O1 Pb6 (P-31c, trigonal) | MACE-MPA-0 (machine-learned potential) | volume per atom 27.8 Å³ per atom
Se8 Sn1 Ti3 (P-4, tetragonal) | PET-MAD-S 1.6 (machine-learned potential) | volume per atom 30.1 Å³ per atom
potassium chlorostannate (Fm-3m, cubic) | DFT (LDA) | volume per atom 25.0 Å³ per atom; vs expt.: volume 27.64 Å³/atom (diffraction)
Ba2 Mn1 Sb4 V1 (I-4m2, tetragonal), -1.5% biaxial strain in the (001) plane | MACE-MPA-0 (machine-learned potential) (remark: not the ground state) | volume per atom 30.1 Å³ per atom
rock-salt PbSe (Fm-3m), +0.8% biaxial strain in the (110) plane | DFT-PBEsol | volume per atom 28.6 Å³ per atom; vs expt.: unstrained PbSe (Fm-3m): volume 28.67 Å³/atom (298 K, diffraction)
stannite-type copper cadmium tin selenide, +0.5% biaxial strain in the (001) plane | DFT-PBEsol | volume per atom 24.0 Å³ per atom; vs expt.: unstrained Cu2CdSnSe4 (I-42m): volume 24.26 Å³/atom (diffraction)
Ga3 In5 Pt4 (P-43m, cubic) | DFT-PBEsol | volume per atom 20.0 Å³ per atom
vanadium(IV) sulfide (P-3m1, trigonal) | DFT (LDA) | volume per atom 15.5 Å³ per atom
AlIn3N4 (Pm-3m) | DFT (r2SCAN) | volume per atom 11.8 Å³ per atom
Ca1 O6 Pb1 Zr2 (Cmmm, orthorhombic) | DFT-PBE | volume per atom 14.0 Å³ per atom
Ta3VO10 (Pm) | PET-MAD-S 1.6 (machine-learned potential) | volume per atom 13.4 Å³ per atom
SrPbTi2O6 (P4/mmm) | DFT-PBEsol | volume per atom 12.0 Å³ per atom
C1 Mo1 N1 Ti1 (P3m1, trigonal), -1% uniaxial strain along [0001] | DFT-PBEsol | volume per atom 10.1 Å³ per atom
Al4 As3 Sb1 (R3m, rhombohedral), at 8 GPa | DFT-PBE | volume per atom 22.7 Å³ per atom
Fe1 Ni2 Pt1 (P2/m, monoclinic), +0.75% biaxial strain in the (010) plane | MACE-MPA-0 (machine-learned potential) | volume per atom 12.7 Å³ per atom
Hf1 N4 Ti3 (P4/mmm, tetragonal), -1% biaxial strain in the (001) plane | SevenNet-0 (machine-learned potential) | volume per atom 10.1 Å³ per atom